With PBE, we obtain for MgAu3 (space group P6_3/mmc, hexagonal) a calculated bandgap energy of 0.0 eV. Calculations on an ultrathin sheet of Cd2AsBr (two layers, parallel, Cd over Cd) with HSE06 yield a calculated bandgap energy of 0.3 eV. Calculations on ordered Na0.5Li0.5Te0.5Se0.5 (space group P3m1, trigonal) (4 + 4 superlattice) with PBEsol yield a calculated bandgap energy of 0.0 eV. With PBE0@PBE, we obtain for AlBNAs (space group P3m1, trigonal) a calculated bandgap energy of 1.7 eV. Calculations on a sheet of NbS2 (two layers, turned 180°, S over a hollow) with vdW-DF-cx yield a calculated bandgap energy of 0.0 eV. Calculations on ordered Sn0.5Ge0.5C (space group P-4m2, tetragonal) with PBEsol yield a calculated bandgap energy of 1.2 eV. Calculations on a sheet of Hf2N2IBr (two layers, parallel, I over Hf) with HSE06@PBE yield a calculated bandgap energy of 1.5 eV. With HSEsol, we obtain for ordered Sc0.25Al0.25In0.5N (space group P2/c, monoclinic) (2 + 2 superlattice) a calculated bandgap energy of 2.8 eV. Calculations on Na2MgGeO4 (space group C2/m, monoclinic) with HSE06@PBE yield a calculated bandgap energy of 4.5 eV. With PBEsol, we obtain for ordered Ga0.5Al0.25In0.25As0.5Sb0.5 (space group Pm, monoclinic) (3 + 3 superlattice) (remark: doubtful: the gap is so narrow that the bands may be crossed or inverted) a calculated bandgap energy of 0.1 eV. Calculations on NaBiSe2 (space group P3m1, trigonal) with HSE06 yield a calculated bandgap energy of 1.8 eV. With HSE06, we obtain for an ultrathin sheet of ScBiSe2Te (two layers, turned 180°, Te over a deeper Se) a calculated bandgap energy of 0.3 eV. Calculations on an ultrathin sheet of molybdenum disulfide (MoS2) (two layers, turned 180°, S over Mo) with PBE+D3(BJ) yield a calculated bandgap energy of 1.2 eV. Calculations on LaYCl6 (space group P-6) with GW (G0W0@PBE) (remark: doubtful) yield a calculated bandgap energy of 8.3 eV. With HSEsol, we obtain for a sheet of InSe a calculated bandgap energy of 2.4 eV. With HSE06@PBE, we obtain for an ultrathin sheet of molybdenum diselenide (MoSe2) (two layers, parallel, Se over Mo) a calculated bandgap energy of 1.6 eV. With HSE06@PBE, we obtain for rutile-type silica a calculated bandgap energy of 7.2 eV. Measurements on it find an optical gap of 8.75 eV (single crystal, 290 K, optical absorption threshold). Calculations on TaMo2 (space group Fmmm, orthorhombic) with PBEsol yield a calculated bandgap energy of 0.0 eV. With PBE, we obtain for Ag5CuSn2 (space group Pmm2) a calculated bandgap energy of 0.0 eV. With r2SCAN, we obtain for an ultrathin sheet of WSeTe (two layers, parallel, Te over Se) a calculated bandgap energy of 0.9 eV. Calculations on an ultrathin sheet of BiSbSe3 (two layers, turned 180°, Se over Bi) with r2SCAN yield a calculated bandgap energy of 0.6 eV. Calculations on ordered Al0.5Ga0.5N (space group Pmc2_1, orthorhombic) (3 + 3 superlattice) with HSE06@PBE yield a calculated bandgap energy of 4.0 eV.